{"formula": "Si2CSn", "sg": "Pmm2", "case": "at 10 GPa", "xc": "PBEsol", "electronic DOS in a window of about ±0.2 eV centered on the Fermi energy [states/eV per atom]": 0.232, "Fermi velocity averaged over the Fermi surface [10⁵ m/s]": 8.660}
{"formula": "trigonal Al1 In1 P1 Sb1", "sg": "P3m1", "xc": "PBEsol", "lowest optical phonon frequency at Γ (imaginary shown as negative) [cm⁻¹]": 46.60}
{"formula": "tetragonal Bi1 In1", "sg": "P4/nmm", "expt.": "volume = 29.88 Å³/atom (diffraction)", "xc": "PET-OMat-S (machine-learned potential)", "mean atomic volume [Å³/atom]": 31.4}
{"formula": "rutile-type TeO2", "xc": "PBE", "electronic DOS in a window of about ±0.2 eV centered on the Fermi energy [states/eV per atom]": 0.044, "energy difference ΔE with respect to the P41212 phase [meV per atom]": 123.7}
{"formula": "GeAs2S2Te2", "sg": "I-4m2", "xc": "RPBE", "computed bandgap energy [eV]": 0.00}
{"formula": "cubic Cd2 Li1 Pt1", "sg": "Fm-3m", "xc": "PBEsol", "remark": "without LO-TO splitting", "ω_max(Γ) [cm⁻¹]": 325}
{"formula": "CdI2-type MgBr2", "sg": "P-3m1", "case": "+0.5% biaxial strain in the (0001) plane", "expt.": "unstrained MgBr2 (CdI2 type (C6), P-3m1): a = 3.83, c = 6.27 Å; unstrained MgBr2 (P-3m1): density = 3720 kg/m³ (298 K)", "xc": "PBE+D3(BJ)", "length of lattice vector a [angstrom]": 3.833, "unit cell dimension c [angstrom]": 6.246, "crystallographic density Dx [g/cm^3]": 3.847, "avg. NN distance rNN [angstrom]": 2.675, "d_min(Br–first shell) [angstrom]": 2.675, "maximum first-shell Br–neighbour separation r_max [angstrom]": 2.675}
{"formula": "monoclinic B4 Fe3 Mn1", "sg": "Pm", "xc": "r2SCAN", "remark": "doubtful: it includes the strain energy of another functional's geometry", "formation energy [eV/atom]": -0.29}